According to HSE12s+SOC, an isolated sheet of ReS6TaW (space group No. 8) (2 layers) (remark: doubtful) has an ionization potential of 5.74 eV.

At the r2SCAN+D4 level, a (100)-oriented surface of CuFrO2 (space group No. 63) (8.2 Å film) shows an ionization potential of 3.72 eV.

According to TASK, a (0001)-oriented surface of As2Sr3 (space group No. 164) (13.5 Å film) has an ionization potential of 2.71 eV.

According to DFT (PBEsol), a (110)-oriented surface of CdCu2S2SiTe2 (space group No. 42) (5.8 Å film) has an ionization potential of 5.62 eV.

At the HSEsol level, a (101)-oriented surface of Ruddlesden-Popper Fe2O6Sr3 (space group No. 139) (3.7 Å film) (remark: not the ground state; doubtful: this k-mesh is coarse for a metal) shows an ionization potential of 5.51 eV.

At the sX-LDA level, the (001) surface of RbAuBr4 (space group P21/c) (17.5 Å film) shows an ionization potential of 7.53 eV.

According to DFT (PBEsol), a (100)-oriented surface of TeZn (space group No. 59) (8.6 Å film) has an ionization potential of 5.37 eV. Measurements on TeZn (phase not stated) find an ionisation energy of 5.76 eV (photothreshold).

According to vdW-DF3-opt1, W substituting for Mo in a sheet of Cu2MoSe4 (1 in 4) has an ionization potential of 5.34 eV.

At the r2SCAN+SOC level, the (100) surface of CsLi2Sb (space group Pmmn) (4.8 Å film) shows an ionization potential of 2.75 eV.

At the BEEF-vdW level, a (100)-oriented surface of AgBaFS (space group No. 129) (12.6 Å film) shows an ionization potential of 4.27 eV.

At the vdW-DF2 level, a (010)-oriented surface of CdHg2SeTe2 (space group No. 36) (11.7 Å film) shows an ionization potential of 5.38 eV.

At the mBEEF level, the (100) surface of Mg2C3 (space group C2/m) (4.7 Å film) shows an ionization potential of 4.50 eV.

According to rev-vdW-DF2, an isolated sheet of Se2Zr (space group No. 187) (2 layers) (remark: doubtful: the result may have an error that comes from the set-up or the analysis) has an ionization potential of 5.65 eV. When Se2Zr (P-3m1) is measured, the ionisation energy is 6.12 eV (single crystal, (001) face, photoemission).

According to DFT (PBEsol), the (010) surface of Sr2Bi2O2Se3 (space group C2/m) (8.1 Å film) has an ionization potential of 4.51 eV.

At the HSEsol level, a (10-10)-oriented surface of CdS2SeZn2 (space group No. 186) (3.4 Å film) shows an ionization potential of 6.39 eV.

According to r2SCAN+rVV10, an isolated sheet of CaI2 (space group No. 166) (1 layer) has an ionization potential of 7.06 eV.

According to r2SCAN+D3(BJ), the (10-10) surface of YSeF (space group P63/mmc) (7.0 Å film) has an ionization potential of 6.91 eV.

According to DFT-LDA, a (010)-oriented surface of CN2Na2 (space group No. 12) (4.9 Å film) has an ionization potential of 4.51 eV.

At the r2SCAN meta-GGA level, a (001)-oriented surface of Br4HgPb2 (space group No. 12) (14.4 Å film) shows an ionization potential of 6.70 eV.

According to HSE06 hybrid DFT, a (100)-oriented surface of AcHO2 (space group No. 4) (8.5 Å film) has an ionization potential of 5.30 eV.

According to r2SCAN+D4, the (110) surface of La2Si2O7 (space group C2/m) (5.7 Å film) has an ionization potential of 5.50 eV.

According to r2SCAN meta-GGA, a film with its surfaces parallel to the (11-20) planes of BaF6Ti (about 7 Å thick, with H for the outermost F) has an ionization potential of 6.92 eV.

At the v2-sregTM level, a (100)-oriented surface of ErFS (space group No. 129) (3.7 Å film) (remark: not the ground state) shows an ionization potential of 6.31 eV.

At the AM05 level, a (001)-oriented surface of BaCuScTe3 (space group No. 11) (9.2 Å film) shows an ionization potential of 4.64 eV.